Within revTPSS, a neutral W vacancy in hexagonal TaW₂C₃ [P6̄m2] (supercell size: 24 atoms) is found to have a DOS within ~0.4 eV of E_F of 0.387 states/eV per atom.
The (100) facet of monoclinic RuNiSi₄ [C2/m] (12.5 Å thick film) was studied in PET-OMat-S (machine-learned potential), where its surface formation energy equals 1.23 J m-2.
triclinic Ba₄SeS₇ [P1] was studied in DFT-LDA, where its longitudinal wave velocity of the polycrystalline aggregate equals 3.819 km/s, its aggregate shear-wave velocity V_S equals 1.772 km/s and its θ_D^el equals 196.3 K.
Substitutional Cl on the Se site (next to 3 Sb) in hexagonal SbVSe₄ [P6̄m2] (with 6.25% chlorine) was studied in PBE+D3(BJ), where its DOS within ~0.4 eV of E_F equals 0.531 states/eV per atom, its DOS spin polarization near E_F equals -10.27 %, its total spin magnetic moment of the cell equals 3.793 μB and its maximum local spin moment equals 0.987 μB.
trigonal HgZn₅S₃Se₃ [P3m1] was studied in DFT (PBEsol), where its unit-cell edge length a equals 3.945 angstrom and its c-axis lattice parameter equals 19.42 angstrom.
Substitutional B on the C site in cubic VC (1/16 substitution) was studied in DFT-LDA, where its DOS within ~0.4 eV of E_F equals 0.529 states/eV per atom.
tetragonal CoRhCu₂Al₈ [P422] was studied in DFT (PBE) (remark: doubtful: it includes the strain energy of another functional's geometry), where its E_f equals -0.33 eV/atom.
Within r2SCAN meta-GGA, NaBaP [P-62m] is found to have an E_f of -0.98 eV/atom.
A neutral Al vacancy in orthorhombic In₃AlP₄ [Pmm2] (supercell size: 32 atoms, reference: pure elements) was studied in PET-OMat-S+D3(BJ) (machine-learned potential), where its defect formation enthalpy ΔH_f equals 4.83 eV.
Within r2SCAN meta-GGA, the (010) surface of GaAl2As3 [Imm2] (6.0 Å film) is found to have a CBM depth below vacuum of 4.89 eV.
A neutral Li interstitial in zinc-blende AlAs [F-43m] (54-atom cell, Al-rich) was studied in PET-OMAD-S (machine-learned potential), where its defect formation enthalpy ΔH_f equals -0.73 eV.
Within DFT (PBE), a neutral Cu-on-Ta antisite in sulvanite-type Cu3TaSe4 [P-43m] (32-atom cell, from the pure elements) is found to have a defect formation enthalpy ΔH_f of 4.06 eV.
In the lab, GeSe (Pnma) shows an electron affinity of 4.27 eV (ionisation energy less the band gap). Within rev-vdW-DF2, a sheet of alpha-GeSe [Pnma] (4 layers) is found to have a CBM depth below vacuum of 3.91 eV.
A neutral Sc vacancy in ScZr2C3 [I4/mmm] (30-atom cell) was studied in DFT-LDA, where its DOS within ~0.4 eV of E_F equals 0.365 states/eV per atom.
The (010) facet of orthorhombic Li₂PdO₂ [Immm] (5.7 Å thick film) was studied in r2SCAN meta-GGA, where its theoretical VBM–CBM gap equals 1.44 eV.
Experimentally, Ba5Al5Pb (P-6m2) has a = 6.069, c = 11.12 Å (diffraction). Within r2SCAN meta-GGA, hexagonal Ba₅Al₅Pb [P6̄m2] is found to have a unit-cell edge length a of 6.107 angstrom and a c-axis lattice parameter of 11.18 angstrom.
Within DFT (PBEsol), the (001) facet of tetragonal ZrNi₄As₂ [P4₂/mnm] (9.3 Å thick film) is found to have an average distance from each atom to its closest neighbor of 2.371 angstrom, a film thickness (nucleus to nucleus) of 7.751 angstrom and a shortest interatomic distance of 2.270 angstrom.
trigonal InGaSe₂ [P3̄m1] was studied in PBE0@PBE, where its theoretical VBM–CBM gap equals 1.76 eV.
Within r2SCAN meta-GGA, the (112̄0) facet of trigonal CdZnO₂ [P3m1] (6.8 Å thick film) is found to have an average distance from each atom to its closest neighbor of 1.971 angstrom, a film thickness (nucleus to nucleus) of 5.422 angstrom and a shortest interatomic distance of 1.870 angstrom.
As measured, La2O3 (C-form, Ia-3) has an optical gap of 5.6 eV (film, onset of strong absorption, UV absorption edge). Within WC, the (0001) facet of hexagonal La₂O₃ [P3̄m1] (18.1 Å thick film) is found to have a theoretical smallest direct gap of 3.966 eV.
Experimentally, undoped ZrO2 (tetragonal, P42/nmc) has a band gap of 5.8 eV. A neutral O vacancy in t-ZrO₂ (supercell size: 24 atoms) was studied in PBE0@PBE, where its theoretical largest gap near E_F equals 3.717 eV and its theoretical HOMO-LUMO gap equals 2.706 eV.
Within r²SCAN+D3(BJ), a sheet of Sn2Pt2S7Se [Cm] (2 layers) is found to have a conduction-band effective mass of 0.78 m_e.
Within PET-OMAD-S (machine-learned potential), cubic Sc₃AlN₄ [Pm3̄m] is found to have a highest Gamma-point phonon wavenumber of the calculated cell of 572.9 cm⁻¹ and an E_mix (ref. ScN and AlN, both Fm3̄m) of 126.3 meV atom⁻¹.
Substitutional Bi on the Sn site (site 1 of 2) in orthorhombic Li₃Ag₃Sn₂ [Pmm2] (1/8 substitution) was studied in DFT (PBEsol) (remark: doubtful: it includes the strain energy of another functional's geometry), where its ΔE_sub equals 0.16 eV.